Simulation summary

Formula & Symmetry & observed & Method & Calculated energy gap [eV] \\
\hline
LiBeSb & P6$_3$mc & - & hybrid DFT (HSE06) & 1.32 \\
Ag$_2$PbHgCl$_6$ & R3 & - & hybrid DFT (HSE06) & 3.00 \\
CaSnI4 & Pmm2 & - & hybrid DFT (HSE06) & 1.90 \\
HfTi4Ru3 & Im-3m & - & DFT (r2SCAN) & 0.00 \\
mercuric sulfate & Pmn2$_1$ & band gap 4.13 eV (298 K, UV-Vis-NIR transmittance) & hybrid DFT (HSE06) & 3.25 \\
Mg(BH4)2 & I-4m2 & - & evGW0 & 10.83 \\
lithium antimonate & R3c & - & G0W0 with spin-orbit coupling & 4.44 \\
InAl$_4$Sb$_5$ & Imm2 & - & hybrid DFT (HSE06) & 1.60 \\
LuOs$_2$Ge$_2$ & I4/mmm & - & DFT (r2SCAN) & 0.00 \\
SrAuTeF & Cmme & - & r2SCAN+rVV10 & 1.29 \\
NaInBr$_2$ & Cmcm & - & hybrid DFT (HSE06) & 1.31 \\
calcium silicon nitride & Cc & CaSiN2 (orthorhombic, Pbca): optical gap 4.16 eV (powder, diffuse reflection spectrum) & hybrid DFT (HSE06) & 5.07 \\
Na$_2$PtI$_6$ & P$\bar{3}$1m & - & r2SCAN+rVV10 & 1.37 \\
lithium stannate & C2/m & - & hybrid DFT (HSE06) & 5.19 \\
PdSb$_6$ & R$\bar{3}$ & - & DFT (r2SCAN) & 0.00 \\
PtInGa & P4/nmm & - & DFT (r2SCAN) & 0.00 \\
KCuZrS$_3$ & Cmcm & optical gap 1.4 eV (at an unstated temperature, by diffuse reflectance, on a powder) & hybrid DFT (HSE06) & 1.49 \\
Nb2O5 & Pbam & Nb2O5 (phase not stated): band gap 3.4 eV (approximate) & hybrid DFT (HSE06) & 3.13 \\
marcasite-type osmium ditelluride & - & - & hybrid DFT (HSE06) & 1.12 \\
AcMgSnH & P3m1 & - & hybrid DFT (HSE06) & 0.98 \\
scandium carbodiimide & C2/m & - & DD-r2SCANH & 4.90 \\
CsLi$_2$PS$_4$ & I$\bar{4}$2m & - & GW (G₀W₀@r2SCAN) & 4.55 \\
SiCH2Br2 & C2/m, no. 12 & - & hybrid DFT (HSE06) & 4.76 \\
AgSiF5 & I-4, no. 82 & - & hybrid DFT (HSE06) & 4.98 \\